Q: What does HSE06 + spin-orbit coupling give for n-type carriers in Ca$_{5}$Ge$_{2}$N$_{6}$ in C2/c, #15?
A: The thermopower at 900 K for a doping level of 1e+18 cm⁻³ is -490 μV/K, the thermopower at 900 K for a doping level of 1e+19 cm⁻³ is -294 μV/K and the thermopower at 900 K for a doping level of 1e+20 cm⁻³ is -124 μV/K.

Q: What does r2SCAN + spin-orbit coupling give for holes in MgHgO2 in R-3m?
A: The thermopower at 600 K for a doping level of 1e+18 cm⁻³ is 760 μV/K, the thermopower at 600 K for a doping level of 1e+19 cm⁻³ is 562 μV/K, the thermopower at 600 K for a doping level of 1e+20 cm⁻³ is 369 μV/K and the thermopower at 600 K for a doping level of 1e+21 cm⁻³ is 197 μV/K.

Q: What does r2SCAN + spin-orbit coupling give for electrons in Sr3GaN3 in P63/m (remark: The undoped crystal's own electrons and holes change the coefficient by 10 μV/K or more up to 10¹⁸ per cm³ at 900 K, and the second set's often at heavier doping and lower temperature too. Those values hang on the gap, and on giving electrons and holes the same relaxation time. r2SCAN usually makes a gap too narrow. HSE06 gives these bands a gap of 1.43 eV)?
A: The thermopower at 900 K for a doping level of 1e+18 cm⁻³ is -414 μV/K, the thermopower at 900 K for a doping level of 1e+19 cm⁻³ is -268 μV/K and the thermopower at 900 K for a doping level of 1e+20 cm⁻³ is -108 μV/K.

Q: What does r2SCAN+U give for Ca5VO6 in C2/m (remark: without LO-TO splitting)?
A: The highest Γ-point phonon frequency is 493 cm-1.

Q: What does r2SCAN meta-GGA give for PdPt$_{4}$S$_{8}$ in R$\bar{3}$m, #166?
A: The maximum phonon frequency is 357 cm-1, the mean phonon frequency is 221 cm-1, the θ$_{D}$ (from mean phonon frequency) is 424 K, the maximum phonon gap is 14 cm-1, the E$_{ZPE}$ is 41.1 meV atom⁻¹ and the mass-specific isochoric heat capacity at 298 K is 0.254 J g⁻¹ K⁻¹.

Task: estimate the r2SCAN+U result for MnCrAsO$_{6}$ in P4$_{2}$nm, #102.
Answer: maximum phonon frequency 824 cm-1, mean phonon frequency 451 cm-1, θ$_{D}$ (from mean phonon frequency) 865 K, maximum phonon gap 69 cm-1, E$_{ZPE}$ 83.9 meV atom⁻¹ and mass-specific isochoric heat capacity at 298 K 0.547 J g⁻¹ K⁻¹

Task: estimate the r2SCAN meta-GGA result for Gd2Pd2O5 in P42/m (at 300 K).
Answer: Λ$_{median}$ of heat-carrying phonons 59 nm, v$_{median}$ of heat-carrying phonons 3.0 km s⁻¹ and median heat-carrier lifetime 18 ps

Task: estimate the r2SCAN + spin-orbit coupling result for SrAl$_{2}$Ge$_{2}$ in P$\bar{3}$m1, #164 (remark: The undoped crystal's own electrons and holes change the coefficient by 10 μV/K or more up to 10²⁰ per cm³ at 300 K, up to 10²⁰ at 600 K and up to 10²⁰ at 900 K, and the second set's often at heavier doping and lower temperature too. Those values, of which some even have their sign reversed, hang on the overlap, and on giving electrons and holes the same relaxation time. r2SCAN can close a real gap. HSE06 gives these bands no gap).
Answer: intrinsic charge-carrier density (n$_{i}$, 300 K) 7e+19 cm^-3, intrinsic charge-carrier density (n$_{i}$, 600 K) 1e+20 cm^-3 and intrinsic charge-carrier density (n$_{i}$, 900 K) 1.5e+20 cm^-3

Q: What does r2SCAN meta-GGA give for Nd$_{2}$SnS$_{5}$ in Pbam, #55 (T/K = 300)?
A: The intragranular κ$_{lat}$ along the a axis (grain size 100 nm) is 1.5 W/mK, the lattice contribution to the thermal conductivity along b within one grain of size 100 nm is 2.0 W/mK and the κ$_{L}$ ∥ c (within one 100 nm grain) is 3.1 W/mK.

Q: What does r2SCAN+U give for FeCrTeO6 in P42nm?
A: The formation energy from the elements is -1.7 eV per atom.

Task: estimate the HSE06 + spin-orbit coupling result for AgBiP$_{2}$S$_{6}$ in P$\bar{1}$, #2.
Answer: thermopower S (undoped, T = 900 K) -391 μV/K

Q: What does HSE06 + spin-orbit coupling give for n-type carriers in wurtzite BeO?
A: The thermopower at 900 K for a doping level of 1e+18 cm⁻³ is -568 μV/K, the thermopower at 900 K for a doping level of 1e+19 cm⁻³ is -371 μV/K and the thermopower at 900 K for a doping level of 1e+20 cm⁻³ is -184 μV/K.

Q: What does r2SCAN+U give for TiVO$_{3}$ in R$\bar{3}$, #148?
A: The average on-site harmonic force constant for titanium is 328 N/m, the average on-site harmonic force constant for vanadium is 226 N/m and the average on-site harmonic force constant for oxygen is 202 N/m.

Task: estimate the r2SCAN+rVV10 result for KAgTe in P6$_{3}$/mmc, #194.
Answer: per-axis rms displacement of K atoms from equilibrium at 298 K 0.145 Å, per-axis rms displacement of Ag atoms from equilibrium at 298 K 0.145 Å and per-axis rms displacement of Te atoms from equilibrium at 298 K 0.130 Å

Task: estimate the r2SCAN + spin-orbit coupling result for Cd2ZnSe2S in Cmc21.
Answer: intrinsic Seebeck coefficient along the a axis at 900 K -612 μV/K, b-axis Seebeck coefficient α$_{b}$ (undoped, T = 900 K) -632 μV/K and Seebeck tensor component S$_{cc}$ at 900 K without doping -679 μV/K

Experiment gives SrS (Fm-3m) an electronic permittivity of 4.4 (rock-salt) and a refractive index of 2.107 (at 589 nm, tabulated sodium D-line value).
Task: estimate the r2SCAN and r2SCAN+rVV10 result for B1 SrS.
Answer: electronic part of the relative permittivity (ε$_{el}$) 4.29, ε$_{ionic}$ 5.89, optical index n 2.07, linear birefringence 0.000, sub-bandgap reflectance 0.122 and electronic polarizability 6.80 Å³ per formula unit

Task: estimate the r2SCAN meta-GGA result for the Ti 2p core level of fresnoite (Ba$_{2}$TiSi$_{2}$O$_{8}$) (reference: titanium, in space group 194).
Answer: electron binding energy with the valence band edge E$_{v}$ taken as zero 455.09 eV, chemical shift of the core level 1.29 eV, initial-state BE shift -1.35 eV and screening contribution to the core-level shift 2.64 eV

Q: What does r2SCAN meta-GGA give for brenkite (Ca$_{2}$(CO$_{3}$)F$_{2}$)?
A: The percent a-axis strain at 1% volumetric strain is 0.27, the axial strain ε$_{b}$ (%) at a volume strain of 1% is 0.01 and the percentage lattice strain Δc/c at 1% volume dilatation is 0.73.

Measurements on FeS2 (Pnnm) find a highest zone-centre phonon of 455 cm⁻¹ (Raman scattering).
Q: What does r2SCAN meta-GGA give for marcasite FeS$_{2}$ (remark: without LO-TO splitting)?
A: The highest Γ-point phonon frequency is 458 cm-1.

Q: What does HSE06 hybrid DFT give for the O 1s core level of Ag3NSeO3 in R3c?
A: The electron binding energy with the valence band edge E$_{v}$ taken as zero is 528.95 eV.

Task: estimate the r2SCAN meta-GGA result for B2 YAu in Pm-3m.
Answer: Δ$_{SC}$ 0.14 meV, relative spread of the superconducting gap 81 %, London penetration depth λ$_{L}$ 45 nm, SC coherence length (ξ) 700 nm, γ (with electron-phonon mass enhancement) 3.8 mJ/(K² mol of formula units) and density of states at the Fermi level for both spins 0.51 per eV per atom

Task: estimate the r2SCAN meta-GGA result for NaNiIO6 in P312 (remark: without LO-TO splitting).
Answer: highest Γ-point phonon frequency 715 cm-1

Q: What does r2SCAN meta-GGA give for ferroelectric Sn$_{2}$P$_{2}$S$_{6}$ (remark: without LO-TO splitting)?
A: The highest Γ-point phonon frequency is 609 cm-1.

Q: What does r2SCAN meta-GGA give for double perovskite Ca$_{3}$TeO$_{6}$ (T/K = 300)?
A: The κ$_{L}$,a is 3.2 W/mK, the lattice contribution to the b-axis thermal conductivity is 3.4 W/mK and the lattice thermal conductivity along [001] is 3.2 W/mK.

Task: estimate the r2SCAN + spin-orbit coupling result for n-type carriers in PbSe$_{2}$ in Pa$\bar{3}$, #205 (remark: The undoped crystal's own electrons and holes change the coefficient by 10 μV/K or more up to 10¹⁹ per cm³ at 600 K and up to 10²⁰ at 900 K, and the second set's often at heavier doping and lower temperature too. Those values, of which some even have their sign reversed, hang on the gap, and on giving electrons and holes the same relaxation time. r2SCAN usually makes a gap too narrow. HSE06 gives these bands a gap of 0.32 eV).
Answer: thermopower at 600 K for a doping level of 1e+18 cm⁻³ 41 μV/K, thermopower at 600 K for a doping level of 1e+19 cm⁻³ -210 μV/K, thermopower at 600 K for a doping level of 1e+20 cm⁻³ -241 μV/K and thermopower at 600 K for a doping level of 1e+21 cm⁻³ -137 μV/K

Task: estimate the r2SCAN meta-GGA result for Na$_{2}$PdC$_{2}$ in P$\bar{3}$m1, #164.
Answer: maximum phonon frequency 1885 cm-1, mean phonon frequency 336 cm-1, θ$_{D}$ (from mean phonon frequency) 644 K, maximum phonon gap 1272 cm-1, E$_{ZPE}$ 62.4 meV atom⁻¹ and mass-specific isochoric heat capacity at 298 K 0.583 J g⁻¹ K⁻¹

Task: estimate the r2SCAN + spin-orbit coupling result for free holes in YbZn$_{2}$Sb$_{2}$ in P$\bar{3}$m1, #164 (remark: The undoped crystal's own electrons and holes change the coefficient by 10 μV/K or more up to 10²¹ per cm³ at 300 K, up to 10²¹ at 600 K and up to 10²¹ at 900 K, and the second set's often at heavier doping and lower temperature too. Those values, of which some even have their sign reversed, hang on the overlap, and on giving electrons and holes the same relaxation time. r2SCAN can close a real gap).
Answer: thermopower at room temperature for a doping level of 1e+18 cm⁻³ -46 μV/K, thermopower at room temperature for a doping level of 1e+19 cm⁻³ -46 μV/K, thermopower at room temperature for a doping level of 1e+20 cm⁻³ -47 μV/K and thermopower at room temperature for a doping level of 1e+21 cm⁻³ -56 μV/K

Q: What does r2SCAN meta-GGA give for zincblende GaSb in F$\bar{4}$3m, #216?
A: The electron-phonon contribution to the band gap temperature coefficient at room temperature (fixed lattice) is -0.19 meV/K, the constant-volume zero-point band-gap renormalisation is -19 meV and the vibrational correction to the static bandgap at room temperature without lattice expansion is -63 meV.

Task: estimate the r2SCAN+U result for rhombohedral double perovskite La$_{2}$NiMnO$_{6}$.
Answer: rms vibrational amplitude of oxygen in the c direction at 298 K 0.098 Å and u$_{rms}$,⊥c(O, 298 K) 0.086 Å

Task: estimate the r2SCAN meta-GGA result for RbSO4F in P-1.
Answer: static dielectric constant 5

Task: estimate the r2SCAN + spin-orbit coupling result for free holes in ordered Mg$_{0.75}$Zn$_{0.25}$O in Pm$\bar{3}$m, #221.
Answer: thermopower at 900 K for a doping level of 1e+18 cm⁻³ 780 μV/K, thermopower at 900 K for a doping level of 1e+19 cm⁻³ 581 μV/K, thermopower at 900 K for a doping level of 1e+20 cm⁻³ 383 μV/K and thermopower at 900 K for a doping level of 1e+21 cm⁻³ 185 μV/K

Q: What does r2SCAN + spin-orbit coupling give for n-type carriers in CuAlGeS$_{4}$ in I$\bar{4}$, #82?
A: The thermopower at room temperature for a doping level of 1e+18 cm⁻³ is -478 μV/K, the thermopower at room temperature for a doping level of 1e+19 cm⁻³ is -284 μV/K, the thermopower at room temperature for a doping level of 1e+20 cm⁻³ is -125 μV/K and the thermopower at room temperature for a doping level of 1e+21 cm⁻³ is -59 μV/K.